Calculated properties

formula & symmetry & case & measured & functional & remark & result \\
\hline
ordered Mg$_{0.5}$Cd$_{0.5}$S$_{0.5}$Se$_{0.5}$ & #156 & 2 GPa & - & DFT (r2SCAN) & - & lowest zone-center optical phonon frequency (negative if imaginary) 26.02 1/cm; ⟨ε$_{∞}$⟩ 4.821; polarization-averaged long-wavelength refractive index 2.196 \\
Sc$_{2}$MoB$_{6}$ & #191 & - & - & DFT-LDA & - & formation energy from the elements -0.89 eV/atom \\
CsSnGaF$_{6}$ & #1 & -3.6% [001] uniaxial strain & - & DFT (PBEsol) & doubtful & mean nearest-neighbour (NN) spacing 2.055 Å; distance from fluorine to the closest atom in its first coordination shell 1.849 Å \\
S & #67 & 0.5 GPa & - & AK13 & - & theoretical minimum direct band gap 1.715 eV \\
Ca3PBr3 & Pm-3m & in the Ca3AsBr3 lattice & - & hybrid DFT (HSE06) & - & theoretical minimum direct band gap 2.630 eV \\
SnPtS$_{3}$Se & #12 & - & - & DFT (PBEsol) & - & electron band mass 0.40 m_0 \\
MnCdTe$_{2}$ & #115 & - & MnCdTe2 (alloy, F-43m): band gap = 2.2 eV (293 K, optical absorption edge) & PBEsol+DMFT & - & theoretical band gap 1.49 eV \\
HgZn2SeTe2 & Imm2 & +1% uniaxial strain along [010], other dimensions held & - & DFT (r2SCAN) & - & total energy per atom referenced to zero strain 0.743 meV atom⁻¹; applied uniaxial stress (σ > 0 for tension) 0.822 GPa \\